Simulation summary

[the study of a defect (r²SCAN, against HSE06's band edges)] thallium lanthanum telluride (TlLaTe2) (R-3m), hydrogen interstitial (H_i): ΔHf of the defect at EF = E_VBM + Eg/2 in its most favorable growth limit = 1.17 eV
[r2SCAN] Ba2NbVC2N2 (Pmma): ρ_calc = 5.91 g/cm^3, E_compound − E_competing phases = 114 meV atom⁻¹, cohesive energy per atom = 5.77 eV per atom, density of states at the Fermi level = 0.10 per eV per atom
[r²SCAN+rVV10] (10-11)-oriented sodium sulphate surface (P6_222) (remark: a learned potential puts a cut that couldn't be used 0.06 J/m² lower): ionisation potential from a semi-local functional = 5.52 eV, electron affinity χ from a semilocal functional = 0.37 eV
[r²SCAN+rVV10] cubic praseodymium dihydride, spin-paired calculation: mean atomic volume = 14 Å³ per atom [lab value: PrH2 (Fm-3m): volume 13.80 Å³/atom (diffraction)]
[HSE06] gamma-calcium orthogermanate: calculated band-gap energy = 5.4 eV
[r2SCAN] yttrium scandium oxide (Y7ScO12) (C2/c): formation energy = -3.9 eV per atom
[r2SCAN] yttrium oxychloride (Pmmn): ρ_calc = 3.44 g/cm^3, cohesive energy per atom = 6.12 eV per atom
[r2SCAN] Sr2CoScPO3 (P4/nmm): mean atomic volume = 15 Å³ per atom
[r2SCAN] Ti3W2C4N (R-3m): mean atomic volume = 10 Å³ per atom
[HSE06] bismuth orthoborate (P2_1/c): calculated band-gap energy = 4.4 eV
[r2SCAN] niobium silicide (Nb2Si) (I4/mcm): mean atomic volume = 16 Å³ per atom
[r2SCAN] LiCuSi2B12 (C2/m): net magnetization = 0.0 μB per atom
[r²SCAN+rVV10] indium nitride (In3N2) (P3m1): ρ_calc = 6.94 g/cm^3, E_compound − E_competing phases = 51 meV atom⁻¹, cohesive energy per atom = 3.58 eV per atom, density of states at the Fermi level = 0.13 per eV per atom
[r²SCAN+rVV10] Cs2ScCuP2 (P-4m2): formation energy = -0.8 eV per atom
[r2SCAN] vanadium platinum carbide (V4Pt2C3) (P-3m1): net magnetization = 0.0 μB per atom
[r2SCAN] cobalt osmium phosphide (CoOsP) (Pnma): largest atomic magnetic moment = 1.04 Bohr magnetons, magnetization = 0.52 T, magnitude of the spin polarisation P at the Fermi energy = 44 %, energy gain of the FM state over the most stable alternative spin configuration = 65 meV per magnetic atom